Computed values

We ran PET-MAD-S 1.6 (machine-learned potential) on ordered HgS0.5Se0.5 (P3m1) and found that its volume per atom is 27.9 A^3/atom. We ran PBEsol on Lu2Si2O7 (C2/m) and found that its volume per atom is 12.5 A^3/atom. When it is measured, the volume is 12.51 Å³/atom (293 K, diffraction). When ScAgI4 (P2/m) is calculated with LDA, the volume per atom is 32.2 A^3/atom. When ScGa2Y3N6 (C2/m) is calculated with PBEsol, the volume per atom is 12.2 A^3/atom.